DFT results

| Crystal | Symmetry | System | Method | Remark | Result | experiment |
|---|---|---|---|---|---|---|
| Cl2GaO2Tl | #15 | - | r2SCAN+D4 | - | heat of formation -1.31 eV per atom | - |
| AuGa3Ge2Mg3 | #189 | - | rVV10 | - | heat of formation -0.16 eV per atom | - |
| SSeZr | #156 | +2% (0001) biaxial strain | HSE06+D3(BJ) | - | computed bandgap 1.47 eV | unstrained SSeZr (alloy, P-3m1): band gap 1.32 eV (optical absorption) |
| InO4W | #65 | +1% (001) biaxial strain | HSE06 | doubtful: the k-mesh, or the interpolation on it, may be too coarse | electronic density of states near the Fermi level (within about 0.2 eV) 0.087 states/eV per atom | - |
| AlAs3Ga3P | #25 | - | r2SCAN | - | lattice parameter a 3.973 Å; b 7.949 Å; c-axis length 5.610 Å; ρ 4.610 g/cc; average nearest-neighbor distance 2.413 Å; distance from aluminum to the closest atom in its first coordination shell 2.390 Å | - |
| AlCl6Cs2Li | #225 | - | PBEsol | - | lowest zone-center optical phonon frequency (negative if imaginary) 58.88 cm^-1; mean electronic dielectric constant ε∞ 3.134; directionally averaged long-wavelength refractive index 1.770; optical birefringence (extraordinary minus ordinary) 0.000 | - |
| BS3Sc4 | #65 | - | r2SCAN | - | heat of formation -1.82 eV per atom | - |
| AgIn3Sb2Te2 | #115 | - | PET-OMAD-S+D3(BJ) (machine-learned potential) | - | lowest zone-center optical phonon frequency (negative if imaginary) 34.82 cm^-1 | - |
| GeK2MgS4 | #121 | - | rev-vdW-DF2 | - | V/N 23.5 Å3/atom | - |
| AsBeNa | #187 | - | PET-MAD-S 1.6 (machine-learned potential) | - | incompressibility 45 GPa | - |
| InPdPtSc | #216 | - | PBEsol | without LO-TO splitting | ω_max(Γ) 219 cm^-1 | - |
| Ga3Al3TeSe2S3 | P31m | -2% biaxial strain in the (0001) plane | HSE06+D3(BJ) | - | computed minimum vertical band gap 2.149 eV; strain-induced change in total energy 7.756 meV/atom; half-trace of the in-plane stress tensor (compression negative) -2.750 GPa | - |